Computed values

Formula	Space group	System	observed	Functional	Remark	Result
MgSnN2	Cmmm	-	MgSnN2 (alloy, Fm-3m): band gap = 2.3 eV	HSE	-	calculated smallest direct band-gap energy Eg,dir 1.99 eV; ρ_calc 4.92 g/cm^3; formation energy with respect to competing phases 53 meV/atom
hexagonal TaHfAs₂	P6̄m2	(101̄1)-oriented surface	-	r2SCAN+rVV10	-	surface formation energy 1.94 J/m2
orthorhombic GaSc₄O	Cmcm	(010)-oriented surface	-	r²SCAN	perhaps lowered by a distortion	surface formation energy 1.53 J/m2
BeSiSe3	Cm	no spin	-	r2SCAN+rVV10	-	ρ_calc 4.26 g/cm^3; cohesive energy 3.91 eV/atom
tetragonal MnMgTeO₆	P4₂nm	temperature: 300	-	Boltzmann equation in the hybrid HSE06	-	HSE06-BTE average phonon linewidth normalized by frequency at 300 K 0.74 %; ratio of coherences' conductivity κC to total lattice thermal conductivity at 300 K (Boltzmann equation, HSE06) 1.29 %
orthorhombic V₂Nb₂ZrO₆	Cmcm	-	-	r2SCAN+U	-	E_f -2.53 eV/atom
monoclinic Ba₂HgB₂O₆	C2/m	-	-	r2SCAN0	without LO-TO splitting	highest phonon wavenumber at q = 0 (without LO–TO splitting) 1304 cm-1
tetragonal BeMgS₂	I4̄2d	-	-	G0W0 from r2SCAN	-	calculated lowest direct energy gap at the G0W0 level including spin–orbit interaction 5.10 eV; calculated difference between the direct and fundamental band gaps (G0W0+SOC) 0.00 eV
tetragonal In₃Pt₂Li₃	P4̄m2	wavelength: 633, thickness: 10	-	r²SCAN	-	minimum plasma frequency over polarization directions 6.01 eV; second-largest principal plasma energy ħω_p as a fraction of the largest 1; reflectance (633 nm) 79 %; LSPR quality factor −ε′/ε″ (λ = 633 nm) 2.17; lightness in CIE L*a*b* colour space 81; a* (redness/greenness) 13
tetragonal LaI₂ (lanthanum diiodide)	I4/mmm	-	-	rev-vdW-DF2	-	ρ_calc 6.11 g/cm^3; formation energy with respect to competing phases -31 meV/atom; DOS at the Fermi level 0.43 per eV per atom
monoclinic RuZnS₄	P2₁/c	(101̄)-oriented surface	-	r²SCAN	-	surface formation energy 0.92 J/m2
monoclinic SnBrF	P2₁/c	(201)-oriented surface	-	r²SCAN	-	surface formation energy 0.11 J/m2